Sr₂TlAsI₂ (P6̄m2, #187), biaxial ε_∥ = +2.25%, (0001) plane by DFT (r2SCAN) => volume 39.6 Å³ per atom
TiTaWCo₉ (P4mm, #99) by SevenNet-0 (machine-learned potential) => volume 11.8 Å³ per atom
ordered AgSn₀.₅Si₀.₅ (Pmn2₁, #31) by DFT (PBEsol) => volume 19.3 Å³ per atom
HfTi₂O₆ (C2, #5) by DFT (PBEsol) => volume 20.9 Å³ per atom
löllingite-type ruthenium diarsenide, biaxial ε_∥ = +2.4%, (001) plane by DFT (PBEsol) => volume 17.2 Å³ per atom [expt.: unstrained RuAs2 (Pnnm): volume = 16.61 Å³/atom (diffraction)]
InGa₂SbBi₂ (P3m1, #156) by r2SCAN+D3(BJ) => volume 32.7 Å³ per atom
wurtzite InAs (P63mc) by SevenNet-l3i5+D3(BJ) (machine-learned potential) => volume 28.5 Å³ per atom [expt.: InAs (F-43m): volume = 27.79 Å³/atom (diffraction)]
Pd3Ni3GeSi2 (P-6) by DFT (PBEsol) => volume 12.6 Å³ per atom
fluorite-type silicon dioxide (Fm3̄m, #225) by DFT-LDA => volume 7.7 Å³ per atom [expt.: SiO2 (P3221): volume = 12.56 Å³/atom (298 K, diffraction)]
cubic perovskite caesium cadmium fluoride (Pm3̄m, #221) by DFT (PBE) => volume 18.9 Å³ per atom
Ag₂MnSiO₄ (Pmn2₁, #31) by PBE+U => volume 14.0 Å³ per atom
calcium difluoride (CaF₂) (P4/mmm, #123) by SevenNet-l3i5+D3(BJ) (machine-learned potential) => volume 13.8 Å³ per atom [expt.: CaF2 (Fm-3m): volume = 13.58 Å³/atom (diffraction)]
MnTe (Fm-3m) by DFT (r2SCAN) (remark: doubtful) => volume 25.3 Å³ per atom [expt.: MnTe (P63/mmc): volume = 25.20 Å³/atom (diffraction)]
B20 cobalt monosilicide by GFN1-xTB (tight binding) => volume 11.5 Å³ per atom
B2 IrAl (Pm-3m), -2% uniaxial strain along [111] by DFT-LDA => volume 13.1 Å³ per atom
W₂Mo₂S₅Se₃ (P3m1, #156), biaxial ε_∥ = +1.5%, (0001) plane by PBE+D3(BJ) => volume 18.7 Å³ per atom
langasite-type Sr₃Ga₃Si₂TaO₁₄ by SevenNet-l3i5+D3(BJ) (machine-learned potential) => volume 13.3 Å³ per atom [expt.: volume = 13.15 Å³/atom (diffraction)]
InSn (Pm3̄m, #221) by DFT (PBE) => volume 28.4 Å³ per atom
InGa5P6 (Cm) by GFN1-xTB (tight binding) => volume 22.9 Å³ per atom
PtAuIn₄ (R3̄m, #166) by DFT (PBEsol) => volume 22.3 Å³ per atom
ordered Al₂S₁.₅Se₁.₅ (P2/m, #10) by vdW-DF => volume 22.1 Å³ per atom
PtNiAl3 (P3m1), at 4 GPa by DFT (PBEsol) => volume 14.4 Å³ per atom
ordered Ta₀.₂Nb₀.₈C (C2/m, #12) by DFT (PBEsol) => volume 11.0 Å³ per atom
ordered Hf₀.₅Zr₀.₅O₂ (P4̄m2, #115), biaxial ε_∥ = +2.4%, (001) plane by PET-OMat-S (machine-learned potential) => volume 11.8 Å³ per atom
PbHgSSe (R3m, #160) by DFT (PBEsol) => volume 31.2 Å³ per atom
Ga₂AlAs₃ (P3m1, #156), biaxial ε_∥ = +1.5%, (0001) plane by PET-OMAD-S+D3(BJ) (machine-learned potential) => volume 22.6 Å³ per atom
rocksalt strontium monoselenide by DFT (r2SCAN) => volume 30.9 Å³ per atom [expt.: volume = 30.23 Å³/atom (diffraction)]
Fe2Pt3Ni3 (P4mm), -2% biaxial strain in the (001) plane by DFT (PBEsol) => volume 12.4 Å³ per atom
ilmenite silver bismuthate, uniaxial strain ∥ [0001]: +1.2% by PET-OMat-S (machine-learned potential) => volume 15.5 Å³ per atom [expt.: unstrained AgBiO3 (R-3): volume = 14.81 Å³/atom (diffraction)]
Sb₃In₂ (P3̄m1, #164) by PET-OMAD-S (machine-learned potential) (remark: doubtful: it relaxed to a cell whose proportions differ from the given one's by over 8%) => volume 28.7 Å³ per atom
hafnium mononitride (HfN) (P6₃/mmc, #194) by PET-MAD-S 1.6 (machine-learned potential) => volume 11.5 Å³ per atom [expt.: HfN (Fm-3m): volume = 11.53 Å³/atom (diffraction)]
rocksalt silver(I) bromide (Fm3̄m, #225) by PW91 => volume 24.7 Å³ per atom [expt.: volume = 24.07 Å³/atom (diffraction)]